Computed values

According to PBEsol, BaNi2SbAs in I4mm has a calculated density of 7.219 g/cm3, an average nearest-neighbor distance ⟨dNN⟩ of 2.588 Å, a lattice parameter along the a axis of 4.253 Å, a lattice constant c of 11.48 Å and a mean Ni-site bond distance (CN = 8) of 2.714 Å.
At the HSE06 level, PbGaAlSe4 in P4/nbm shows a calculated density of 5.530 g/cm3, an average nearest-neighbor distance ⟨dNN⟩ of 2.522 Å, a lattice parameter along the a axis of 7.724 Å, a lattice constant c of 6.238 Å and a mean Se-site bond distance (CN = 2) of 2.415 Å.
At the r2SCAN level, vacancy-ordered double perovskite Cs2ZrBr6 shows a calculated density of 4.182 g/cm3, an average nearest-neighbor distance ⟨dNN⟩ of 2.917 Å, a lattice parameter along the a axis of 10.99 Å and a mean Cs-site bond distance (CN = 12) of 3.888 Å. As measured, it has a = 10.91 Å (K2PtCl6 type).
According to PBEsol, PdSeO4 in C2/c has a calculated density of 4.357 g/cm3, an average nearest-neighbor distance ⟨dNN⟩ of 1.733 Å, a lattice parameter along the a axis of 7.771 Å, a lattice parameter b of 6.445 Å, a lattice constant c of 7.684 Å and a conventional unit-cell parameter β of 98.88 degrees. Experimentally, it has a = 8.171, b = 5.286, c = 8.115 Å (single crystal, single-crystal X-ray diffraction, on the paper's own axes).
At the HSE06 level, CdZn2SSe2 in I-4m2 shows a calculated density of 5.036 g/cm3, an average nearest-neighbor distance ⟨dNN⟩ of 2.455 Å, a lattice parameter along the a axis of 4.050 Å, a lattice constant c of 17.42 Å and a mean Cd-site bond distance (CN = 4) of 2.630 Å.
According to r2SCAN, AgSnSb in F-43m (+0.75% uniaxial strain along [001]) has a calculated density of 7.313 g/cm3, an average nearest-neighbor distance ⟨dNN⟩ of 2.951 Å, a shortest bond length from Sb to its first coordination sphere of 2.951 Å, a maximum distance from Sb to its first-shell neighbors of 2.951 Å and a strain averaged over the two transverse directions of -0.260 %.
At the r2SCAN level, PdSn in P63/mmc shows a calculated density of 9.292 g/cm3, an average nearest-neighbor distance ⟨dNN⟩ of 2.739 Å, a lattice parameter along the a axis of 4.091 Å, a lattice constant c of 5.553 Å and a mean Pd-site bond distance (CN = 6) of 2.739 Å.
At the r2SCAN level, LaPdAgGa2 in I-4m2 shows a calculated density of 8.033 g/cm3, an average nearest-neighbor distance ⟨dNN⟩ of 2.716 Å, a lattice parameter along the a axis of 4.479 Å, a lattice constant c of 10.15 Å and a mean Ag-site bond distance (CN = 4) of 2.579 Å.